HfVTiS6, atomically thin sheet | r2SCAN+rVV10 | ionisation energy: 6.15 eV
HgPb2I6 in P3m1 | PBEsol+D3 | heat of formation: -1.09 eV atom⁻¹
rock-salt ZnS in Fm-3m | r²SCAN | atomic volume: 16.2 Å3/atom; vs experimental value: ZnS (16-layer polytype, P63mc): volume 19.78 Å³/atom (diffraction)
2H-WTe2 | GW (G₀W₀@PBE) | calculated bandgap: 1.15 eV; vs experimental value: WTe2 (6-layer polytype, Pmn21): band gap 0.03 eV (film, doped, 2 layers, 10 K, ARPES)
Zn3SnSe3Te in Pm | rVV10 (remark: doubtful) | directional harmonic mean hole mass ⟨1/mh*⟩⁻¹: 0.766 m_e
NbHf3O8 in Pmm2, -2.25% uniaxial strain along [001] | PBE | strain energy per atom: 4.957 meV atom⁻¹ | applied uniaxial stress (σ > 0 for tension): -6.226 GPa
Ga4N3Cl3, atomically thin sheet | LDA | unit-cell edge length a: 3.226 Å | cell length b: 16.08 Å | mean NN distance: 1.942 Å | height difference Δz between the highest and lowest atoms: 5.528 Å | smallest first-neighbour distance of chlorine: 2.106 Å | distance from Cl to its farthest first-shell neighbor: 2.277 Å
Hf2LaKO6 in Pmm2 | PBEsol (remark: doubtful: it includes the strain energy of another functional's geometry) | heat of formation: -3.40 eV atom⁻¹
WHf4C5 in R-3m, +0.8% uniaxial strain along [0001] | PBEsol | DOS within ~0.2 eV of EF: 0.200 states/eV per atom | strain energy per atom: 1.004 meV atom⁻¹ | applied uniaxial stress (σ > 0 for tension): 3.606 GPa
AlIn4GaTe3Se3, sheet | HSE06@PBE | calculated Eg (direct): 2.271 eV
CuCs2AsF6 in P4/mmm | PBEsol (remark: doubtful) | polycrystalline shear modulus in the Voigt-Reuss-Hill approximation: 17.39 GPa | Hill-averaged Young's modulus: 45.27 GPa | single-crystal elastic constant C11: 94.89 GPa | single-crystal elastic constant C12: 58.08 GPa | single-crystal elastic constant C13: 24.79 GPa | single-crystal elastic constant C33: 28.27 GPa
HfSSe in P63mc | PBE+D3(BJ) (remark: doubtful) | DOS within ~0.2 eV of EF: 0.107 states/eV per atom
AuPd in R-3m | LDA | Fermi velocity averaged over the Fermi surface: 5.137 10⁵ m/s
InLiNF in R3m | PBE+D3(BJ) | calculated Eg (direct): 0.897 eV
In2Sc3LiMg2 in P-4m2 | MACE-MPA-0 (machine-learned potential) | incompressibility: 50 GPa
beta-MnNi, at 1.5 GPa | PBEsol+SOC | magnetization M: 2.15 Bohr magnetons per atom
RuB4 in Pnnm, -1.2% uniaxial strain along [100] | PET-OMAD-S (machine-learned potential) | strain energy per atom: 1.021 meV atom⁻¹ | applied uniaxial stress (σ > 0 for tension): -3.305 GPa
CdCl2 in R-3m | rVV10 | lowest zone-center optical phonon frequency (negative if imaginary): 126.2 1/cm
WSeTe, atomically thin sheet | HSE06 | calculated bandgap: 1.98 eV
Ga3AlP2As2 in Cm | HSEsol | calculated bandgap: 1.82 eV
CoCu in Pm-3m | MEAM (force field) | atomic volume: 11.7 Å3/atom
Ta2O5 in Cm, +3% shear strain between [100] and [010] | r²SCAN | strain energy per atom: 2.246 meV atom⁻¹ | shearing stress (τ): 1.839 GPa
NiCo2Ti in P4/mmm | PBEsol | atomic volume: 11.1 Å3/atom
VLi8O6 in R-3, +0.75% biaxial strain in the (0001) plane | PBE (remark: doubtful: the average over energy may be far from the value at the Fermi level itself, and can even change the other way) | DOS within ~0.4 eV of EF: 0.225 states/eV per atom